When HfTiSe$_{2}$Te$_{2}$ (space group P3m1) (1.5 GPa) is calculated with HSE06, the calculated band gap is 0.00 eV.

We ran r2SCAN on SrCu$_{2}$NiF$_{8}$ (space group P2/m) (remark: not the ground state) and found that its calculated band gap is 0.43 eV.

When W$_{2}$SnS$_{6}$ (space group P3m1) is calculated with HSE06+D3(BJ), the calculated band gap is 0.45 eV.

We ran PBEsol on PbZrO$_{3}$ (space group P2$_{1}$/m) (under uniaxial strain of +2.4% in the [010] direction, other dimensions fixed) and found that its calculated band gap is 2.75 eV.

We ran PBEsol on Ti$_{5}$WRu$_{4}$ (space group P4/mmm) and found that its calculated band gap is 0.00 eV.

Measurements on Ba2BiTaO6 (R-3) find a band gap of 3.2 eV (film, 40 nm, optical absorption). When Ba$_{2}$BiTaO$_{6}$ (space group Pmm2) is calculated with PBE0, the calculated band gap is 3.62 eV.

When U2PtC2 (I4/mmm) is measured, the band gap is 0 eV (a metal, no gap). When U$_{2}$PtC$_{2}$ (space group I4/mmm) is calculated with HSE06, the calculated band gap is 0.00 eV.

We ran HSE06 on CaGeAs$_{2}$O$_{8}$ (space group C2/m) and found that its calculated band gap is 4.68 eV.

We ran HSE06 on CaRuC (space group P4/nmm) (at 3 GPa) and found that its calculated band gap is 0.00 eV.

We ran r2SCAN on YPd5Se (space group P4/mmm) and found that its calculated band gap is 0.00 eV.

When Sr$_{3}$PbSn$_{2}$O$_{9}$ (space group P$\bar{3}$m1) is calculated with HSE06, the calculated band gap is 1.86 eV.

We ran r2SCAN+D3(BJ) on SbOCl (space group P4/nmm) (lattice fixed to that of SbOBr) and found that its calculated band gap is 2.15 eV.

When EuLaPd2As2 (space group P-3m1) is calculated with PBEsol, the calculated band gap is 0.00 eV.

When Ru$_{7}$Co (space group P$\bar{6}$m2) is calculated with r2SCAN, the calculated band gap is 0.00 eV.

As measured, Al (Fm-3m) has a band gap of 0 eV (a metal, no gap). We ran HSEsol on Al (space group Im$\bar{3}$m) and found that its calculated band gap is 0.00 eV.

We ran vdW-DF-cx on Cd3Y4Fe2 (space group P2/m) (no spin) and found that its calculated band gap is 0.00 eV.